Calculated properties

Calculations on perovskite potassium nickel trifluoride with PBEsol yield an a of 3.977 Å. When it is measured, a = 4.018 Å (cubic perovskite). Calculations on the Ni-Zr-Al compound Ni2ZrAl [Fm-3m, no. 225] with vdW-DF2 yield an a of 6.244 Å. In the lab, Ni2ZrAl (Fm-3m) shows a = 6.123 Å (Cu2MnAl type). Calculations on monoclinic tungsten dioxide [P21/c, no. 14] with rev-vdW-DF2 yield an a of 5.586 Å, a cell parameter along the b axis of 4.924 Å, a lattice parameter c of 5.683 Å and a β angle of 120.63 °. In experiments on it, a = 5.575, b = 4.9, c = 5.663 Å (polycrystal, powder X-ray diffraction, on the paper's own axes). With RPBE, we obtain for rhombohedral bismuth ferrite [R3c, no. 161] an a of 5.682 Å and a lattice parameter c of 14.372 Å. In the lab, it shows a = 5.58, c = 13.867 Å (rhombohedrally distorted perovskite, bulk, hexagonal axes). Calculations on β-alumina (NaAl11O17) with r²SCAN yield an a of 5.592 Å and a lattice parameter c of 22.574 Å. Experimentally, NaAl11O17 (P63/mmc) has a = 5.595, c = 22.49 Å (β-alumina). Calculations on the lead bismuth vanadium oxide Pb3BiV3O12 [Cc, no. 9] with r²SCAN0 yield an a of 10.761 Å, a cell parameter along the b axis of 15.214 Å, a lattice parameter c of 9.309 Å and a β angle of 125.29 °. With PBE+D3, we obtain for indium(III) bromide [C2/m, no. 12] an a of 6.771 Å, a cell parameter along the b axis of 11.721 Å, a lattice parameter c of 6.726 Å and a β angle of 109.05 °. As measured, it has a = 6.646, b = 11.641, c = 6.633 Å (diffraction, on the paper's own axes). Calculations on indium fluoride [R-3c, no. 167] with revPBE yield an a of 5.753 Å and a lattice parameter c of 14.645 Å. Experiment gives InF3 (R-3c) a = 5.419, c = 14.43 Å (VF3 type). With LAK, we obtain for YCd4O(BO3)3 [Cm] an a of 8.005 Å, a cell parameter along the b axis of 15.911 Å, a lattice parameter c of 3.525 Å and a β angle of 100.27 °. With r²SCAN0, we obtain for double perovskite tricalcium tungstate an a of 5.509 Å, a cell parameter along the b axis of 5.786 Å, a lattice parameter c of 9.657 Å and a β angle of 124.50 °. Experiment gives Ca3WO6 (P21/c) a = 5.54, b = 5.79 Å (powder XRD, on the paper's own axes). Calculations on cubic Laves phase lanthanum dialuminide [Fd-3m, no. 227] with r²SCAN0 yield an a of 8.128 Å. When it is measured, a = 8.125 Å (C15). With BEEF-vdW, we obtain for BiCdO2Cl [P21/m, no. 11] an a of 6.448 Å, a cell parameter along the b axis of 4.284 Å, a lattice parameter c of 7.683 Å and a β angle of 96.14 °. Measurements on it find a = 7.588, b = 4.14, c = 6.059 Å (293 K, powder X-ray diffraction, on the paper's own axes). With HSEsol, we obtain for chalcopyrite zinc silicon phosphide an a of 5.357 Å and a lattice parameter c of 10.408 Å. In the lab, it shows a = 5.401 Å (chalcopyrite, 298 K). Calculations on the cesium cadmium tin selenide Cs2CdSn3Se8 [P212121, no. 19] with rev-vdW-DF2 yield an a of 7.980 Å, a cell parameter along the b axis of 12.633 Å and a lattice parameter c of 18.593 Å. In experiments on it, a = 7.934, b = 12.734, c = 18.539 Å (293 K, diffraction, on the paper's own axes). Calculations on ScAu2 [I4/mmm] with PBE+D3 yield an a of 3.512 Å and a lattice parameter c of 8.728 Å. Experimentally, it has a = 3.508, c = 8.725 Å (MoSi2 type). Calculations on gold(III) chloride [P21/c, no. 14] with vdW-DF3-opt2 yield an a of 6.386 Å, a cell parameter along the b axis of 10.952 Å, a lattice parameter c of 6.435 Å and a β angle of 113.97 °. In experiments on AuCl3 (P21/c), a = 6.57, b = 11.04, c = 6.44 Å (X-ray cell quoted from Acta Cryst. 11, on the paper's own axes).